{"compound": "orthorhombic SnS", "space_group": "#62", "method": "r2SCAN+rVV10", "average volume per atom [Å³ per atom]": 25, "measured": "volume 24.19 Å³/atom (diffraction)"}
{"compound": "MnCd3O4", "space_group": "#47", "method": "HSE06", "remark": "not the ground state", "lowest zone-center optical phonon frequency (negative if imaginary) [cm⁻¹]": 92.73}
{"compound": "Pt3Pd3Ag3In2Ga", "space_group": "#35", "method": "HSE06", "calculated energy band gap [eV]": 0.0}
{"compound": "BaZnGa3", "space_group": "I-4m2", "method": "PET-MAD-S 1.6 (machine-learned potential)", "remark": "without LO-TO splitting", "ω_max(Γ) [cm⁻¹]": 179}
{"compound": "Hf2VRu", "space_group": "#123", "method": "SevenNet-l3i5 (machine-learned potential)", "remark": "not the ground state", "shear modulus (VRH average) [GPa]": 37.96, "VRH Young's modulus [GPa]": 105.8, "elastic stiffness coefficient c11 [GPa]": 247.0, "elastic stiffness coefficient c12 [GPa]": 144.0, "elastic stiffness coefficient c13 [GPa]": 126.6, "elastic stiffness coefficient c33 [GPa]": 208.5}
{"compound": "CuIn2SnBi", "space_group": "#156", "system": "using the AuIn2SnBi cell parameters", "method": "HISS", "remark": "without LO-TO splitting", "ω_max(Γ) [cm⁻¹]": 138}
{"compound": "AlB5N6", "space_group": "#156", "system": "+2.25% biaxial strain parallel to (0001)", "method": "r2SCAN", "ΔE vs. the undeformed cell [meV atom⁻¹]": 16.70, "mean biaxial stress (tension positive) [GPa]": 17.77}
{"compound": "Sr2Ga3Al", "space_group": "#187", "method": "r2SCAN+SOC", "remark": "doubtful", "average DOS within approximately ±0.2 eV of the Fermi level [states/eV per atom]": 0.380}
{"compound": "In3AlP3Sb", "space_group": "#8", "method": "HSE06", "calculated minimum direct band gap [eV]": 0.744}
{"compound": "HfSSe", "space_group": "#156", "system": "under 0.5 GPa pressure", "method": "r2SCAN+D3(BJ)", "lattice parameter a [Å]": 3.682, "unit-cell parameter c [Å]": 17.92, "density ρ [g/cm3]": 6.854, "mean nearest-neighbour distance [Å]": 2.594, "minimum first-shell distance around S [Å]": 2.537, "longest S bond length in the first coordination shell [Å]": 2.551}
{"compound": "Sc2ZnSnN4", "space_group": "#6", "method": "PBEsol", "remark": "doubtful", "static dielectric constant κ": 14}
{"compound": "CsRb3S2", "space_group": "#115", "method": "HSE06", "calculated energy band gap [eV]": 2.8}